DFT results

When Ta2O5 (Cmmm) (at 9 GPa) is calculated with hybrid DFT (HSE06), the longest Ta–neighbour distance in the first coordination sphere is 2.172 Å and the relative volume change is -3.417 %. We ran HISS on rhombohedral Ag3Na2KSbP (R3m) and found that its calculated energy band gap is 1.21 eV. We ran HISS on trigonal Al2Mo3Ta3C4 (P-3m1) and found that its volume per atom is 12.5 Å³ per atom. When rhombohedral Bi2RuLiO6 (R3) is calculated with SevenNet-l3i5 (machine-learned potential) (remark: not the ground state), the bulk modulus B is 49 GPa. We ran DD-RSH-CAM on tetragonal ZrCs2Br5I (I4mm) (-1.6% biaxial strain in the (100) plane) and found that its calculated energy band gap is 4.59 eV. We ran DFT (r2SCAN) on Ba2Co2OSe2F2 (I4/mmm) and found that its mass per unit volume is 5.972 g/cm^3, its nearest-neighbor distance averaged over all atoms is 2.449 Å, its lattice constant a is 4.129 Å, its c-axis length is 19.72 Å and its mean Co-site bond distance (CN = 2) is 2.064 Å. When monoclinic In3AlS6 (Cm) is calculated with DFT-PBEsol, the m_e* is 0.29 m_e. When rhombohedral GeP (R-3m) is calculated with r2SCAN+D3(BJ), the mass per unit volume is 3.981 g/cm^3, the nearest-neighbor distance averaged over all atoms is 2.334 Å, the lattice constant a is 3.619 Å, the c-axis length is 22.86 Å and the mean Ge-site bond distance (CN = 4) is 2.361 Å. In the lab, GeP (tetragonal high-pressure phase (distorted NaCl), quenched, I4mm) shows a density of 4.9 g/cm³ (X-ray density). When triclinic Cu2TlCsBr3Cl (P1) (-1.2% biaxial strain in the (001) plane) is calculated with DFT-PBEsol, the lowest optical phonon frequency at Γ (imaginary shown as negative) is 18.02 cm^-1, the ⟨ε_∞⟩ is 3.867 and the polarization-averaged long-wavelength refractive index is 1.966. When orthorhombic GeCu2O4 (Fddd) is calculated with DFT (LDA), the maximum atom-resolved spin moment is 0.000 Bohr magnetons. Measurements on GeCu2O4 (I41/amd) find an ordered moment of 0.89 μB (for Cu, roughly, at 2 K, by neutron diffraction, on a powder). When cubic Co4IrTi (F-43m) is calculated with DFT (LDA), the net magnetization is 0.90 μB/atom. We ran hybrid DFT (HSE06) on Sc2RuZn2 (I4/mmm) (remark: doubtful: it includes the strain energy of another functional's geometry) and found that its formation energy per atom is -0.52 eV per atom. We ran HISS on cubic Cu2ZrY (Fm-3m) (remark: doubtful) and found that its isotropic aggregate V_P is 4.497 km s⁻¹, its aggregate shear-wave velocity V_S is 2.306 km s⁻¹ and its Debye characteristic temperature from elastic data is 286.0 K. We ran SevenNet-0 (machine-learned potential) on NiPdAg4 (Pmmm) and found that its bulk modulus B is 108 GPa. We ran r2SCAN+D3(BJ) on rhombohedral Mg2SrSb2O8 (R-3) (on the lattice of SrMg2P2O8) (remark: without LO-TO splitting) and found that its top zone-centre optical mode is 878 cm^-1. We ran DFT (r2SCAN) on tetragonal Ir2SrAs2 (I4/mmm) and found that its formation energy per atom is -0.70 eV per atom.